Simulation summary

- SrPdBr<sub>6</sub> [R-3, #148]: PET-OMat-S (machine-learned potential) mean atomic volume 31.9 Å^3/atom
- V3NbCo2 [P4/mmm]: DFT (LDA) (remark: doubtful) mean atomic volume 12.4 Å^3/atom
- Ta<sub>4</sub>CoAl<sub>3</sub> [Cm, #8]: PET-OMat-S (machine-learned potential) mean atomic volume 16.3 Å^3/atom
- OsCoSn<sub>4</sub> [I422, #97]: DFT-PBEsol mean atomic volume 18.6 Å^3/atom
- 4H-zinc monosulfide, -1% uniaxial strain along [1-100]: DFT (r2SCAN) mean atomic volume 19.5 Å^3/atom [expt.: unstrained ZnS (4-layer polytype, P63mc): volume 19.81 Å³/atom (diffraction)]
- ZrTi<sub>2</sub>Pt<sub>2</sub>NiGe<sub>3</sub> [P1, #1], P1 order with 50% unlike pairs: hybrid DFT (HSE06) mean atomic volume 17.2 Å^3/atom
- ScInAl<sub>2</sub>N<sub>4</sub> [P4/mmm, #123]: SCAN mean atomic volume 10.4 Å^3/atom
- CuAlOSe [P4/nmm, #129], at 2 GPa: r2SCAN+rVV10 mean atomic volume 13.2 Å^3/atom